Simulation summary

ordered Sn0.3Si0.7 (R3m) by GGA-PBEsol -> formation energy 0.14 eV atom⁻¹
Ge2Ga2S5 (P-3m1) by LDA -> formation energy -0.54 eV atom⁻¹
Pb3Se2Te (I4/mmm) by PET-OMat-S (machine-learned potential) -> formation energy -0.50 eV atom⁻¹
ordered Ti0.5Hf0.5S2 (P3m1) by PET-OMAD-S+D3(BJ) (machine-learned potential) -> formation energy -1.56 eV atom⁻¹
V3NbC4 (Pm-3m) by r²SCAN -> formation energy -0.55 eV atom⁻¹
Pb2FeTaO6 (Fm-3m), spins ferromagnetic by GGA-PBEsol (remark: doubtful) -> formation energy -1.77 eV atom⁻¹
Al2GaPAs2 (Cm) by PET-OMat-S (machine-learned potential) -> formation energy -0.47 eV atom⁻¹
ZrAl2BaO6 (I-42m) by GGA-PBEsol -> formation energy -3.02 eV atom⁻¹
MnAgP (P-62m) by GGA-PBEsol -> formation energy 0.18 eV atom⁻¹
spinel trisilicon tetranitride by PET-OMat-S (machine-learned potential) -> formation energy -1.01 eV atom⁻¹; vs expt.: formation enthalpy -776 kJ/mol (powder, oxide melt drop solution calorimetry)
KSbCrO3 (Imm2) by GGA-PBEsol -> formation energy -1.21 eV atom⁻¹
ZnSnO2 (P4mm) by PBE+D3(BJ) -> formation energy -1.15 eV atom⁻¹
NbTi4N5 (R-3m) by GGA-PBEsol -> formation energy -1.78 eV atom⁻¹
Cu3CdO4 (P3m1) by r2SCAN+D3(BJ)-ATM (remark: doubtful) -> formation energy -0.63 eV atom⁻¹
HfBa2Si2O8 (P4bm) by GGA-PBE -> formation energy -3.09 eV atom⁻¹
SiGe7 (I-42m) by MACE-MPA-0 (machine-learned potential) -> formation energy 0.01 eV atom⁻¹